HSE06 hybrid DFT predicts that tetragonal Ga1 Nb1 O6 Sr2 [I4/m] (remark: without LO-TO splitting) has an ω_max(Γ) of 851 cm-1.
PET-OMAD-S (machine-learned potential) predicts that tetragonal Ca4 Zn1 [I4/m] (remark: without LO-TO splitting) has an ω_max(Γ) of 168 cm-1.
HSE06+D3 predicts that orthorhombic Au1 C2 N3 [Cmcm] ((001) plane strained biaxially by +1.2%) (remark: without LO-TO splitting) has an ω_max(Γ) of 2521 cm-1.
PET-MAD-S 1.6 (machine-learned potential) gives trigonal As1 B3 In1 P3 [P3m1] (remark: without LO-TO splitting) an ω_max(Γ) of 785 cm-1.
rVV10 predicts that monoclinic N6 Zn1 [P2₁/c] (uniaxial strain ∥ [010]: +0.75%) (remark: without LO-TO splitting) has an ω_max(Γ) of 2177 cm-1.
DFT (PBEsol) gives rhombohedral Cu1 K5 Sb2 [R3̄m] (remark: without LO-TO splitting) an ω_max(Γ) of 245 cm-1.
Experiment gives S (orthorhombic (rhombic), Fddd) a highest zone-centre phonon of 473 cm⁻¹ (polycrystal, 300 K, Raman-active Ag internal mode, Raman scattering). r2SCAN+D3(BJ) predicts that orthorhombic S [Cmme] (remark: without LO-TO splitting) has an ω_max(Γ) of 749 cm-1.
DFT (PBEsol) predicts that tetragonal Au2 Ba1 Ga1 Mg1 [I4̄m2] (remark: without LO-TO splitting) has an ω_max(Γ) of 235 cm-1.
r2SCAN+rVV10 predicts that trigonal In4 S7 Sn1 [P3̄m1] (remark: without LO-TO splitting) has an ω_max(Γ) of 290 cm-1.
Measurements on unstrained Cu2ZnSnSe4 (I-4) find a highest zone-centre phonon of 236 cm⁻¹ (powder, Raman). PET-OMat-S (machine-learned potential) predicts that kesterite Cu₂ZnSnSe₄ [I4̄] ((100) plane strained biaxially by +0.5%) (remark: without LO-TO splitting) has an ω_max(Γ) of 209 cm-1.
PET-OMat-S (machine-learned potential) gives orthorhombic In1 Ni1 Sn1 [Ima2] (remark: without LO-TO splitting) an ω_max(Γ) of 181 cm-1.
DFT-LDA predicts that AlGaSnI6 [R3] (+1% uniaxial strain along [1-100]) (remark: without LO-TO splitting) has an ω_max(Γ) of 384 cm-1.
DFT (PBEsol) gives Ba2Ge3Sn [Pmm2] (remark: without LO-TO splitting) an ω_max(Γ) of 195 cm-1.
SevenNet-l3i5 (machine-learned potential) predicts that WGe [P213] (-4.5% uniaxial strain along [111]) (remark: without LO-TO splitting) has an ω_max(Γ) of 251 cm-1.
r2SCAN meta-GGA predicts that cubic Mo1 O6 Ra2 Y1 [Fm3̄m] ((001) plane strained biaxially by -1.5%) (remark: without LO-TO splitting) has an ω_max(Γ) of 779 cm-1.
DFT (PBEsol) predicts that Ba2LaTaO6 [R-3] (-2.4% biaxial strain in the (10-10) plane) (remark: without LO-TO splitting) has an ω_max(Γ) of 785 cm-1.
DFT (PBEsol) predicts that monoclinic Au2 Se2 Si1 Te2 Zn1 [C2] (remark: without LO-TO splitting) has an ω_max(Γ) of 398 cm-1.
r2SCAN meta-GGA gives BeCu2SnTe4 [I-4] (-2.4% uniaxial strain along [100]) (remark: without LO-TO splitting) an ω_max(Γ) of 426 cm-1.
Experimentally, GaP (F-43m) has a highest zone-centre phonon of 364.8 cm⁻¹ (far-infrared ellipsometry). HSE06 hybrid DFT predicts that rock salt GaP (remark: without LO-TO splitting) has an ω_max(Γ) of 132 cm-1.
vdW-DF2 gives cubic Cs3 H1 O4 S1 [P4̄3m] (remark: without LO-TO splitting) an ω_max(Γ) of 925 cm-1.
DFT (PBEsol) predicts that rhombohedral C1 Ge1 Sc2 [R3m] (remark: without LO-TO splitting) has an ω_max(Γ) of 552 cm-1.
DFT (PBEsol) predicts that monoclinic Al2 As1 Ga1 In1 P3 [Pm] (remark: without LO-TO splitting) has an ω_max(Γ) of 423 cm-1.
PET-OMat-S (machine-learned potential) gives trigonal Pb2 S1 Sn1 Te2 [P3m1] ((0001) plane strained biaxially by -0.8%) (remark: without LO-TO splitting) an ω_max(Γ) of 169 cm-1.
DFT (PBEsol) predicts that trigonal Ag2 Fr1 Rb1 Te2 [P3̄m1] (under 1.5 GPa pressure) (remark: without LO-TO splitting) has an ω_max(Γ) of 152 cm-1.
HSE06 hybrid DFT gives La2NiGa3 [Pmm2] (remark: without LO-TO splitting) an ω_max(Γ) of 213 cm-1.
DFT (PBEsol) gives orthorhombic Al2 In3 N4 Sb1 [Imm2] (remark: without LO-TO splitting) an ω_max(Γ) of 663 cm-1.
r2SCAN+D3(BJ) predicts that monoclinic P1 S2 [C2/m] (remark: without LO-TO splitting) has an ω_max(Γ) of 519 cm-1.
PET-OMat-S (machine-learned potential) predicts that tetragonal As1 In4 N1 P2 [P4̄m2] (remark: without LO-TO splitting) has an ω_max(Γ) of 384 cm-1.
DFT (PBEsol) predicts that MnRuP4 [P2/m] (remark: without LO-TO splitting) has an ω_max(Γ) of 456 cm-1.
DFT (PBEsol) gives Ba2NiLi [R3m] (remark: without LO-TO splitting) an ω_max(Γ) of 340 cm-1.
DFT (PBEsol) predicts that CdTiSeO6 [P312] (remark: without LO-TO splitting) has an ω_max(Γ) of 679 cm-1.
DFT (PBEsol) gives tetragonal Ga2 Ge2 Y1 [I4/mmm] (remark: without LO-TO splitting) an ω_max(Γ) of 234 cm-1.